DFT results

At the r2SCAN level, a PtCu2Al2(0 0 1) slab (C2/m) (film 13.4 angstroms in thickness) shows an electron work function of 3.8 eV.

According to PBEsol, a CuPt-ordered In0.5Ga0.5As(11-20) slab (film 4.2 angstroms in thickness) has an electron affinity (EA) of 3.7 eV.

According to rSCAN, Ca8Bi3SbO2 (Amm2) (remark: doubtful: it includes the strain energy of another functional's geometry) has a ΔEf of -1.7 eV atom⁻¹.

According to PET-OMat-S (machine-learned potential), ZrNiSi2 (Pmn21) has an isotropic shear modulus μ (Hill approximation) of 63.83 GPa, a Young's modulus E in the Hill approximation of 166.1 GPa, a Poisson's ratio (Voigt–Reuss–Hill average) of 0.301, a longitudinal sound speed in the polycrystalline material of 6.162 km s⁻¹, a polycrystalline shear wave velocity of 3.287 km s⁻¹ and a Debye temperature derived from elastic moduli of 448.5 K.

According to PBEsol, Y2Re4SiGeC2 (Amm2) has a ΔEf of -0.4 eV atom⁻¹.

According to PBE+D3(BJ), a 2D form of Sn4Se3STe4 has a ΔEf of -0.1 eV atom⁻¹.

According to PBEsol, an InBNAs(11-20) slab (R3m) (film 5.2 angstroms in thickness) has an avg. NN distance rNN of 1.766 Å, a slab thickness between the outermost nuclei of 3.837 Å and a separation of the closest pair of atoms of 1.382 Å.

According to PBEsol+D3(BJ), Ca8Bi4SO (Cmmm) has a bulk modulus of 51 GPa.

As measured, CuZr2 (I4/mmm) has a volume of 19.33 Å³/atom (diffraction). According to SevenNet-l3i5 (machine-learned potential), CuZr2 (C2/m) (remark: doubtful: it relaxed to a cell whose proportions differ from the given one's by over 8%) has a volume of 20 Å^3/atom.

At the rev-vdW-DF2 level, a Cl-for-S substitution (ClS) in ZrSnSSe3 (P3m1) (1 in every 4 substituted) (remark: doubtful: it includes the strain energy of another functional's geometry) shows a substitution energy E_sub of -0.2 eV.

At the PBE level, a neutral N interstitial in Ga2Al5 (R-3m) (28-atom cell, Ga-rich) shows a defect formation energy of -1.0 eV.

At the PBEsol level, a TaN(10-10) slab (P-62m) (film 12.0 angstroms in thickness) (remark: doubtful: the k-mesh, or the interpolation on it, may be too coarse) shows a mean density of states in a window of roughly ±0.2 eV centred on EF of 0.354 states/eV per atom.

At the SevenNet-l3i5 (machine-learned potential) level, Zn5SSe3Te (Imm2) shows a lowest Γ-point phonon frequency excluding acoustic modes (imaginary reported as negative) of 41.68 1/cm.

At the HSE06 level, a zinc-blende CdO(1 1 0) slab (film 14.6 angstroms in thickness) shows a VBM depth below vacuum of 6.5 eV.

At the PBE level, a CsKTe3(1 1 0) slab (Cmc21) (film 6.9 angstroms in thickness) shows a VBM depth below vacuum of 4.3 eV.

According to PBEsol, a neutral Al vacancy defect (VAl) (site 2 of 3) in ordered Ga0.5Al1.5O3 (R3) (40-atom supercell) (remark: doubtful) has a cell spin magnetic moment of 2.999 μ_B.

At the PBE level, an In2GaSb3(0 1 0) slab (Imm2) (film 13.8 angstroms in thickness) shows a surface formation energy of 0.4 J m-2.

At the PET-OMat-S (machine-learned potential) level, a neutral Mo vacancy defect (VMo) (site 4 of 4) in MoSTe (P3m1) (36-site supercell, all Δμ = 0 relative to the elemental phases) (remark: doubtful: it includes the strain energy of another functional's geometry) shows a defect formation energy of 2.3 eV.

At the r2SCAN level, a chalcopyrite MgGeAs2(1 1 0) slab (film 4.2 angstroms in thickness) shows a VBM depth below vacuum of 5.6 eV.

According to PBEsol, a neutral Pt vacancy (site 2 of 2) in BaSrPt2Sb6 (C2) (30-atom cell) has a mean density of states in a window of roughly ±0.4 eV centred on EF of 0.438 states/eV per atom.

At the PBE+D3(BJ) level, a neutral Se vacancy defect (VSe) in WMoS2Se2 (P-6m2) (24-site supercell, all Δμ = 0 relative to the elemental phases) shows a defect formation energy of 2.9 eV.

According to PET-OMAD-S (machine-learned potential), ordered PtGe0.5Si0.5 (Pmn21) has an isotropic shear modulus μ (Hill approximation) of 59.35 GPa and a Young's modulus E in the Hill approximation of 160.0 GPa.

At the PBE level, a BaClBr(1 0 0) slab (P4/nmm) (film 4.9 angstroms in thickness) shows a surface formation energy of 0.1 J m-2.

According to LDA, a Cd-for-Bi substitution (CdBi) (site 1 of 2) in ScBi2GaO6 (R3) (1 in every 8 substituted) (remark: doubtful: it includes the strain energy of another functional's geometry) has a substitution energy E_sub of 1.5 eV.

According to WC, a Co3Ga(0001) slab (P63/mmc) (film 6.1 angstroms in thickness) has a magnetization M of 1.1 Bohr magnetons per atom.

At the PBEsol level, a neutral Zn vacancy defect (VZn) in Ca2ZnN2 (I4/mmm) (25-atom supercell) (remark: doubtful: the moment doesn't fit the electron count, so bands are partly filled on this k-mesh) shows a cell spin magnetic moment of 1.434 μ_B and a max. atomic spin moment ms of 0.377 μ_B.

According to PBE, the (0001) surface of hcp Ni (P63/mmc) (8.0 Å film) has a magnetization M of 0.6 Bohr magnetons per atom.

At the r2SCAN level, a neutral As vacancy (site 2 of 5) in Ga4Al2As5N (Pm) (24-atom cell) shows a calculated energy of the lowest unoccupied state relative to the highest occupied state of 0.000 eV.

According to PBE, an InGaTe5(1 0 0) slab (I-4) (film 4.0 angstroms in thickness) has an electron affinity (EA) of 4.3 eV.

At the HSE06 level, ScAlGa6O12 (P1) shows a calculated largest Eg near the Fermi energy of 4.256 eV and a calculated energy of the lowest unoccupied state relative to the highest occupied state of 4.256 eV.

According to PBE, NbMoCo2Si2 (Pmn21) (remark: doubtful: the average over energy may be far from the value at the Fermi level itself, and can even change the other way) has a mean density of states in a window of roughly ±0.4 eV centred on EF of 0.659 states/eV per atom.

According to PBE, an ordered Ga0.5Al0.5N(1 0 0) slab (Pmn21) (film 9.5 angstroms in thickness) has a surface formation energy of 1.9 J m-2.